Simulation summary

Calculations on SrNbO3 in I4/mcm with DFT (r2SCAN) yield a volume of 13 Å³ per atom. As measured, SrNbO3 (Pnma) has a volume of 13.07 Å³/atom (diffraction).

Calculations on ScZr3Pd4 in I4/mmm with DFT (r2SCAN) yield a volume of 18 Å³ per atom.

With DFT (r2SCAN), we obtain for Y4MgAl2 in R-3m a volume of 27 Å³ per atom.

Calculations on Sr2SiO4 in P21/m with DFT (r2SCAN) yield a volume of 15 Å³ per atom.

With DFT (r2SCAN), we obtain for NbFeOsGa in F-43m a volume of 14 Å³ per atom.

Calculations on Y2GaTe in Cmcm with r2SCAN+rVV10 yield a volume of 26 Å³ per atom.

With r2SCAN+rVV10, we obtain for Hg2PaCl5 in I4/mmm a volume of 32 Å³ per atom.

With r2SCAN+U+rVV10, we obtain for C4H6FeO6 in P212121 a volume of 9 Å³ per atom. In experiments on C4H6FeO6 (P212121), the volume is 9.27 Å³/atom (173 K, diffraction).

Calculations on Li2NiMn2TiO8 in C2/m with r2SCAN+U yield a volume of 10 Å³ per atom.

With DFT (r2SCAN), we obtain for Ti6CuZn in P4/mmm a volume of 16 Å³ per atom.

Calculations on Cs2AgRhBr6 in Fm-3m with r2SCAN+rVV10 yield a volume of 30 Å³ per atom.

Calculations on LaBi2Cu2O4Te2 in I4/mmm with r2SCAN+rVV10 yield a volume of 19 Å³ per atom.

Calculations on Cs2SrSnCl6 in Fm-3m with r2SCAN+rVV10 yield a volume of 35 Å³ per atom.

Calculations on Na2BaHgF8 in P2/m with DFT (r2SCAN) yield a volume of 15 Å³ per atom.

Calculations on La3Au2In4 in C2/m with DFT (r2SCAN) yield a volume of 27 Å³ per atom.

With r2SCAN+rVV10, we obtain for KNaLaCl5 in C2/c a volume of 32 Å³ per atom.